Simulation summary

Formula & Space group & Case & Theory & Result & measured \\
\hline
Na$_5$AuO$_2$S & P4/mmm & Zn$_{\mathrm{Au}}$, 1-in-4 replacement & PBE & a-axis lattice constant 4.595 Å; c-axis lattice parameter 8.570 Å; doped-site bond distance d$_{avg}$, averaged over the 2 nearest neighbours 1.841 Å; change in cell volume per atom -0.044 % & - \\
GeSiN2O & Cm & F substituting for O (next to 2 Ge), 1 in 6 & PBE & a-axis lattice constant 5.694 Å; unit cell dimension b 9.315 Å; c-axis lattice parameter 5.059 Å; doped-site bond distance d$_{avg}$, averaged over the 2 nearest neighbours 1.992 Å; change in cell volume per atom 1.595 % & - \\
Li$_4$NH & C2/c & C$_{\mathrm{N}}$, 1-in-4 replacement & r²SCAN & a-axis lattice constant 7.254 Å; unit cell dimension b 10.01 Å; c-axis lattice parameter 4.987 Å; doped-site bond distance d$_{avg}$, averaged over the 8 nearest neighbours 2.151 Å; change in cell volume per atom 3.482 % & - \\
NbTi3O8 & Cmmm & - & r²SCAN & a-axis lattice constant 6.569 Å; unit cell dimension b 6.619 Å; c-axis lattice parameter 5.972 Å & - \\
cubic perovskite SrCrO$_3$ & - & - & PBE & a-axis lattice constant 3.834 Å & a = 3.818 Å (cubic perovskite) \\
ScGaAl2N4 & Pm & O substituting for N (next to 1 Al, 2 Ga and 1 Sc), under +1.6% of biaxial strain in the (001) plane ({10-10} on the underlying hexagonal axes), 25% O & PBE & a-axis lattice constant 5.284 Å; unit cell dimension b 3.296 Å; c-axis lattice parameter 5.542 Å; doped-site bond distance d$_{avg}$, averaged over the 4 nearest neighbours 2.012 Å; change in cell volume per atom -0.431 % & - \\
MoN & P6$_3$/mmc & - & PBE & a-axis lattice constant 2.858 Å; c-axis lattice parameter 11.39 Å & - \\
CdHgSe$_2$ & P-4m2 & Bi$_{\mathrm{Se}}$, 25% Bi doping & PBEsol & a-axis lattice constant 4.329 Å; c-axis lattice parameter 6.503 Å; doped-site bond distance d$_{avg}$, averaged over the 4 nearest neighbours 2.824 Å; change in cell volume per atom 6.343 % & - \\
Cd$_2$SSe & Pmn2$_1$ & - & r²SCAN & a-axis lattice constant 4.249 Å; unit cell dimension b 8.509 Å; c-axis lattice parameter 6.000 Å; density ρ 5.142 g/cm3; mean nearest-neighbor separation 2.575 Å; minimum distance between any two atoms 2.548 Å & - \\
LuSi$_2$NbO$_8$ & I-4m2 & Fe$_{\mathrm{Si}}$ (site 1 of 2), 1-in-6 replacement & PBEsol & a-axis lattice constant 6.594 Å; c-axis lattice parameter 5.989 Å; doped-site bond distance d$_{avg}$, averaged over the 4 nearest neighbours 1.722 Å; change in cell volume per atom 1.113 % & - \\
ZnIn$_2$S$_4$ & I4$_1$/amd & - & PBEsol & a-axis lattice constant 7.488 Å; c-axis lattice parameter 10.57 Å & - \\
Al3In & I4/mmm & Pb substituting for In, 1 in 9 & PBEsol & a-axis lattice constant 4.266 Å; c-axis lattice parameter 8.273 Å; doped-site bond distance d$_{avg}$, averaged over the 12 nearest neighbours 3.046 Å; change in cell volume per atom 1.139 % & - \\
GaCl2 & Pnna & - & PBEsol & a-axis lattice constant 7.080 Å; unit cell dimension b 9.462 Å; c-axis lattice parameter 9.496 Å; density ρ 2.937 g/cm3; mean nearest-neighbor separation 2.332 Å; minimum distance between any two atoms 2.190 Å & a = 7.223, b = 9.721, c = 9.542 Å (diffraction, on the paper's own axes), density = 2.74 g/cm³ (orthorhombic, 298 K) \\
SnSi$_3$ & P3m1 & Ga$_{\mathrm{Sn}}$, 1-in-9 replacement & r²SCAN & a-axis lattice constant 3.995 Å; c-axis lattice parameter 6.683 Å; change in cell volume per atom -1.579 % & - \\
SnPtS$_2$Se$_2$ & P3m1 & - & r2SCAN+D3(BJ) & a-axis lattice constant 3.679 Å; c-axis lattice parameter 23.10 Å & - \\
ScAlIn$_2$O$_6$ & R3 & - & PBEsol & a-axis lattice constant 5.289 Å; c-axis lattice parameter 14.00 Å & - \\